formula & symmetry & system & experimental value & method & remark & result \\
\hline
Cr₃PdN & Pm-3m, No. 221 & - & a = 3.889 Å (experimental column of Table 9.1) & PBEsol & not the ground state; doubtful & a-axis length 3.786 Å \\
Ru₂Co₃Ni(11-20) slab & P3m1, No. 156 & t_film = 7.8 Å & - & PBEsol & - & work function Φ 4.5 eV \\
RhPd₃(100) slab & I4/mmm, No. 139 & t_film = 3.9 Å & - & HSE06 & - & density of electronic states g(E) within roughly 0.2 eV on either side of the Fermi level 0.526 states/eV per atom; spin polarization P close to the Fermi level -45.19 %; largest atomic spin magnetic moment 1.706 Bohr magnetons \\
delta-WN & - & Al atom occupying a W lattice site (AlW), substituted fraction x = 1/18 & - & HSE06 & - & density of electronic states g(E) within roughly 0.4 eV on either side of the Fermi level 0.409 states/eV per atom \\
Fe2Pd6Au & Fmmm & neutral H interstitial, 27-atom cell & - & PBEsol & - & density of electronic states g(E) within roughly 0.4 eV on either side of the Fermi level 0.787 states/eV per atom; spin polarization P close to the Fermi level -46.80 %; cell spin magnetic moment 24.62 Bohr magnetons; largest atomic spin magnetic moment 3.202 Bohr magnetons \\
V₂GeO₆ & C2/m, No. 12 & - & - & vdW-DF2 & - & net magnetic moment μ 0.2 μB per atom \\
demicheleite-(Cl) (BiSCl) & - & neutral Bi vacancy defect (VBi), calculated in a cell of 24 atoms & - & rev-vdW-DF2 & - & cell spin magnetic moment 1 Bohr magnetons; largest atomic spin magnetic moment 0.181 Bohr magnetons \\
LiCuIn₂S₄ & I-4, No. 82 & - & - & GW (G0W0@r2SCAN) & - & computed max. energy gap near EF 1.456 eV; computed energy gap between occupied and unoccupied states 1.456 eV \\
La2AgAu3Sn4 & P-4m2 & - & - & r2SCAN+SOC & - & density of electronic states g(E) within roughly 0.4 eV on either side of the Fermi level 0.364 states/eV per atom \\
Sc₂RuCo(110) slab & P4/mmm, No. 123 & t_film = 4.4 Å & - & HISS & - & density of electronic states g(E) within roughly 0.2 eV on either side of the Fermi level 0.311 states/eV per atom; spin polarization P close to the Fermi level -13.14 % \\
YAu₂Si₂ & I4/mmm, No. 139 & Sn atom occupying a Si lattice site (SnSi), substituted fraction x = 1/10 & - & r2SCAN & - & ΔE_sub 0.6 eV \\
Nb5Ga4 & P63/mcm & Si substituting for Ga (9-fold site), 1 in 16 & - & r2SCAN & - & ΔE_sub -0.6 eV \\
Pt₅S₄ & P2₁/c, No. 14 & - & - & HSE06 & - & computed band gap Eg 0.0 eV \\
ZrIn₃ & I4/mmm, No. 139 & - & - & r2SCAN & - & density of electronic states g(E) within roughly 0.4 eV on either side of the Fermi level 0.358 states/eV per atom \\
BaNb₇O₉ & P4/mmm, No. 123 & Ag atom occupying a Nb lattice site (AgNb) (site 3 of 3), with 14.3% silver & - & PBEsol & - & density of electronic states g(E) within roughly 0.4 eV on either side of the Fermi level 0.307 states/eV per atom \\
CuInO₃(11-20) slab & R3m, No. 160 & t_film = 10.2 Å & - & HSE06 & doubtful: the cells may differ in a second way, such as a distortion that only some of them made, so their differences needn't come from the stated change & computed band gap Eg 1.6 eV \\